Computed values

1. NiAs-type MgTe (P63/mmc): an optimally tuned hybrid with spin-orbit coupling computed VBM–CBM gap 1.6 eV; vs experiment: MgTe (phase not stated): band gap 3.49 eV
2. LiYZrON2 (Imm2): HSE06 computed VBM–CBM gap 2.8 eV
3. dititanium trioxide (Im-3m): HSE06 computed VBM–CBM gap 0.0 eV; vs experiment: Ti2O3 (corundum, R-3c): band gap 0.2 eV (optical conductivity)
4. SrBC2 (Pnma): HSE06 computed VBM–CBM gap 1.2 eV
5. CsCl-type caesium auride, start: r²SCAN: GW (G0W0@r2SCAN) computed VBM–CBM gap 2.4 eV; vs experiment: optical gap 2.6 eV (optical absorption)
6. GdTaO4 (P21/c): HSE06 computed VBM–CBM gap 5.3 eV
7. Cs5Li3Al6TiF30 (Cm): HSE06 computed VBM–CBM gap 3.2 eV
8. Cu6InP3 (P4/nmm): r2SCAN+rVV10 computed VBM–CBM gap 0.0 eV
9. Rb2PdCr2Te4 (Fmmm): HSE06 computed VBM–CBM gap 1.2 eV
10. Y2PtSe4 (P2_12_12_1): r2SCAN+rVV10 computed VBM–CBM gap 0.8 eV
11. Zr2W3Mn (P6_3/mmc): r²SCAN computed VBM–CBM gap 0.0 eV
12. Ba4Sr2Sn3Tc3O18 (P4/mbm): HSE06 computed VBM–CBM gap 2.1 eV